## zinc-blende GaSb in F-43m
r2SCAN results
cell volume per atom: 28.9 Å³/atom

## AgMn3N in #115, +2% biaxial strain in the (001) plane
PBEsol results
cell volume per atom: 11.9 Å³/atom
observed: unstrained AgMn3N (Pm-3m): volume 12.99 Å³/atom (diffraction)